* Ga₃PAs₂ (Imm2): GGA-PBEsol volume 21.8 Å³ per atom
* alpha-zirconium nitride iodide: CHGNet 0.3.0+D3(BJ) (machine-learned potential) volume 24.1 Å³ per atom
* boron arsenide (P6₃/mmc), (0001)-plane biaxial strain: -3%: DFT-LDA volume 16.4 Å³ per atom [observed: unstrained BAs (F-43m): volume 13.63 Å³/atom (diffraction)]
* BaSrZr2O6 (Fm-3m): GGA-PBE volume 14.8 Å³ per atom